{"formula": "Ag3ClBr2", "sg": "P-3m1", "case": "Zn substituting for Ag (next to 3 Br and 3 Cl), 1 in 12", "xc": "PET-OMat-S+D3(BJ) (machine-learned potential)", "ΔE_sub [eV]": 0.07}
{"formula": "Au3In", "sg": "Pmmn", "xc": "LDA", "remark": "doubtful: it includes the strain energy of another functional's geometry", "ΔE_f [eV atom⁻¹]": -0.14}
{"formula": "Ba2PtH6 (110) surface", "sg": "Cmce", "case": "8.2 Å film", "xc": "HSE06", "electron affinity (EA) [eV]": 1.40}
{"formula": "NbWSe4", "sg": "Cm", "case": "2D form, 3 layers", "xc": "r2SCAN+SOC", "vacuum work function [eV]": 5.55}
{"formula": "LiBiO3 (lithium bismuthate)", "sg": "R-3c", "case": "(11-20)-oriented surface, 5.5 Å film", "xc": "r2SCAN", "electron affinity (EA) [eV]": 6.64}
{"formula": "SnGe2SiO8", "sg": "P2", "case": "neutral O vacancy (next to 2 Ge and 1 Sn), 24-atom cell", "xc": "HSE06", "computed largest energy gap near the Fermi level [eV]": 2.160, "computed electronic gap between occupied and empty levels [eV]": 2.160}
{"formula": "TaWMo", "sg": "Amm2", "xc": "WC", "D(E) averaged from about 0.2 eV below to about 0.2 eV above E_F [states/eV per atom]": 0.468}
{"formula": "hexagonal lanthanum(III) oxide", "sg": "P-3m1", "case": "neutral lanthanum vacancy (V_{La}), 30-atom cell, La-rich", "xc": "MACE-MPA-0 (machine-learned potential)", "E_f [eV]": 11.03}
{"formula": "cubic aluminum nitride (110) surface", "sg": "F-43m", "case": "18.5 Å film", "experiment": "AlN (F-43m): smallest direct gap = 5.93 eV (film, spectroscopic ellipsometry)", "xc": "PBE", "computed minimum vertical band gap [eV]": 2.934}
{"formula": "CdHgS2", "sg": "R3m", "xc": "r2SCAN", "volume per atom [Å^3/atom]": 25.7}
{"formula": "Gd2O2Se", "sg": "P-3m1", "xc": "r2SCAN", "net magnetization [μB/atom]": 2.80}
{"formula": "CaMnFeAs2 (100) surface", "sg": "I-4m2", "case": "3.8 Å film", "xc": "SevenNet-l3i5 (machine-learned potential)", "surface energy σ [J m⁻²]": 0.98}
{"formula": "WMoSTe3", "sg": "P3m1", "case": "tantalum incorporated on the molybdenum sublattice (Ta_{Mo}), 1 in 4", "xc": "LDA", "computed electronic gap between occupied and empty levels [eV]": 0.000}
{"formula": "Ru2RhPt", "sg": "P3m1", "xc": "r2SCAN", "D(E) averaged from about 0.4 eV below to about 0.4 eV above E_F [states/eV per atom]": 1.142}
{"formula": "W2MoS6", "sg": "Cm", "xc": "r2SCAN+D3(BJ)", "lattice parameter a [Å]": 12.47, "b lattice parameter [Å]": 3.171, "c [Å]": 9.576, "mass density [g/cc]": 6.758, "average nearest-neighbor distance [Å]": 2.401, "conventional unit-cell parameter β [deg]": 121.6}
{"formula": "Zr4CN3", "sg": "Pm-3m", "xc": "MS2", "D(E) averaged from about 0.4 eV below to about 0.4 eV above E_F [states/eV per atom]": 0.275}
{"formula": "ReO3-type molybdic oxide", "sg": "Pm-3m", "experiment": "MoO3 (Pnma): volume = 12.69 Å³/atom (diffraction)", "xc": "PBE", "volume per atom [Å^3/atom]": 14.0}
{"formula": "Zr2SiGeO8", "sg": "I-4", "case": "neutral interstitial oxygen (O_{i}), 24-atom cell", "xc": "PBE", "computed largest energy gap near the Fermi level [eV]": 3.921, "computed electronic gap between occupied and empty levels [eV]": 3.921}
{"formula": "Sn3GeO8", "sg": "I-42m", "xc": "PBE", "lattice parameter a [Å]": 5.005, "c [Å]": 10.84, "mass density [g/cc]": 6.810, "average nearest-neighbor distance [Å]": 1.955, "average distance from Sn to its 4 nearest neighbors [Å]": 2.087}
{"formula": "NaLiCl2 (110) surface", "sg": "P4/mmm", "case": "13.4 Å film", "xc": "PBE", "remark": "doubtful: it includes the strain energy of another functional's geometry", "surface energy σ [J m⁻²]": 0.08}
{"formula": "Ba2CaPbTi4O12", "sg": "I4mm", "xc": "optB88-vdW", "remark": "doubtful", "CBM effective mass [m_e]": 0.64}
{"formula": "Hg2ZnTeS2 (100) surface", "sg": "Imm2", "case": "8.6 Å film", "xc": "PBE", "electron affinity (EA) [eV]": 4.41}
{"formula": "wurtzite silicon carbide (10-10) surface", "case": "16.0 Å film, hydrogen-capped", "experiment": "bulk SiC (3C, F-43m): smallest direct gap = 6.0 eV (298 K)", "xc": "HSE06@PBE", "computed minimum vertical band gap [eV]": 3.921}
{"formula": "GaAlN2", "sg": "Cm", "xc": "PBE", "computed largest energy gap near the Fermi level [eV]": 2.767, "computed electronic gap between occupied and empty levels [eV]": 2.767}